Calculated properties

When MgPd5 (space group Cmmm) (at 3 GPa) is calculated with r²SCAN, the a is 3.839 Å, the lattice constant b is 11.79 Å, the cell length c is 3.918 Å, the mass density is 10.42 g/cc, the average distance from each atom to its closest neighbor is 2.741 Å and the minimum first-shell coordination distance d$_{min}$ of Pd is 2.739 Å.
We ran SCAN on ZnO (space group F-43m) and found that its volume is 12 Å³ per atom. As measured, ZnO (P63mc) has a volume of 11.80 Å³/atom (diffraction).